## Cl6TbY [P-6]
HSE06 hybrid DFT results
remark: 4f levels left out
calculated band gap: 5.4 eV

## 3R-MoTe2 [R3m]
HSE06 hybrid DFT results
calculated band gap: 1.2 eV
experiment: MoTe2 (P63/mmc): band gap = 1.0 eV (indirect, bulk)

## CaCsSb [P4/nmm]
HSE06 hybrid DFT results
calculated band gap: 2.2 eV

## Cd2Co3O8 [C2/m]
r2SCAN meta-GGA results
calculated band gap: 0.5 eV

## CsEuI3 [Pnma]
r2SCAN+rVV10 results
calculated band gap: 1.5 eV

## Co3Th7 [P63mc]
r2SCAN meta-GGA results
calculated band gap: 0.0 eV
experiment: band gap = 0 eV (a metal, no gap)

## Bi2Sn2Te2S3 [P-3m1]
HSE06 hybrid DFT results
calculated band gap: 0.4 eV

## Hf2N3Na [Cmc21]
HSE06 hybrid DFT results
calculated band gap: 3.6 eV

## BaAu5 [P6/mmm]
r2SCAN meta-GGA results
calculated band gap: 0.0 eV
experiment: band gap = 0 eV (a metal, no gap)

## Sr2Sb2O2S3 [C2]
HSE06 hybrid DFT results
calculated band gap: 2.1 eV
experiment: Sr2Sb2O2S3 (P21/c): band gap = 2.44 eV (powder, diffuse reflectance)

## zinc tin nitride [Pm]
HSE06 hybrid DFT results
calculated band gap: 1.2 eV

## Cs2CuO2Rb [P42/mnm]
HSE06 hybrid DFT results
calculated band gap: 2.8 eV